Simulation summary

## CrRhO3 (R3c)
r2SCAN+rVV10 results
cell volume per atom: 10.1 Å3/atom

## half-Heusler ScPtSb (F-43m)
DFT (r2SCAN) results
cell volume per atom: 21.4 Å3/atom

## Ti3Co5Ga3 (P3m1)
DFT (PBE) results
cell volume per atom: 13.1 Å3/atom

## rubidium orthophosphate (I-42m)
DFT (r2SCAN) results
cell volume per atom: 19.8 Å3/atom

## RbSbO2 (C2/c)
DFT (PBEsol) results
cell volume per atom: 20.8 Å3/atom

## Hf2VN3 (C2/m)
DFT (r2SCAN) results
cell volume per atom: 11.0 Å3/atom

## Rb3As (P63/m)
DFT (r2SCAN) results
cell volume per atom: 50.7 Å3/atom

## Pd3Pb2Te2 (R-3m)
DFT (r2SCAN) results
cell volume per atom: 23.7 Å3/atom
experiment: Pd3Pb2Te2 (Pmmn): volume = 23.04 Å³/atom (diffraction)

## TiNiCuAl (F-43m)
DFT (PBE) results
cell volume per atom: 13.2 Å3/atom

## Nowotny–Juza lithium zinc phosphide
DFT (r2SCAN) results
cell volume per atom: 15.5 Å3/atom
experiment: volume = 16.08 Å³/atom (diffraction)

## Ba2ThGeO6 (Fm-3m)
DFT (r2SCAN) results
cell volume per atom: 14.9 Å3/atom

## K4WO4Te (Pm)
r2SCAN+rVV10 results
cell volume per atom: 24.6 Å3/atom

## LuB3O6 (P21)
DFT (r2SCAN) results
cell volume per atom: 8.3 Å3/atom

## YCo2 (P6/mmm), no spin
DFT (r2SCAN) results
cell volume per atom: 16.8 Å3/atom
experiment: YCo2 (Fd-3m): volume = 15.65 Å³/atom (diffraction)

## LiMnP (P4/nmm)
r2SCAN+rVV10 results
cell volume per atom: 13.9 Å3/atom

## YSbO2S (P2/c)
DFT (PBE) results
cell volume per atom: 20.2 Å3/atom